First-principles data

Q: What does HSE give for PbSe2 (space group I4/mcm)?
A: The calculated direct band gap is 0.774 eV.

Q: What does PET-MAD-S 1.6 (machine-learned potential) give for ordered Zn$_{0.5}$Cd$_{0.5}$Cl$_2$ (space group No. 17)?
A: The ΔE$_f$ is -1.34 eV/atom.

Task: estimate the GGA-PBEsol result for NbCu$_3$ (space group No. 129).
Answer: lowest Γ-point phonon frequency excluding acoustic modes (imaginary reported as negative) 68.92 cm^-1

Task: estimate the r²SCAN result for Bi$_2$O$_2$S (space group No. 164) (+2% biaxial (0001) strain at constant perpendicular cell length) (remark: without LO-TO splitting).
Answer: highest Γ-point phonon frequency 383 cm^-1

Q: What does SevenNet-0 (machine-learned potential) give for Ag$_2$CoSiO$_4$ (space group No. 121)?
A: The lowest Γ-point phonon frequency excluding acoustic modes (imaginary reported as negative) is 37.63 cm^-1.

Task: estimate the DFT-LDA result for CuAgHgGeSe$_3$Te (space group No. 1).
Answer: ΔE$_f$ -0.09 eV/atom

Q: What does MEAM (force field) give for 27R-SiC (-3% strain applied along the [1$\bar{1}$00] axis) (remark: without LO-TO splitting)?
A: The highest Γ-point phonon frequency is 1207 cm^-1.
Experiment gives unstrained SiC (3-layer polytype, F-43m) a highest zone-centre phonon of 795 cm⁻¹ (Raman).

Q: What does PET-OMat-S (machine-learned potential) give for RhSi$_2$ (space group No. 225)?
A: The ΔE$_f$ is -0.49 eV/atom.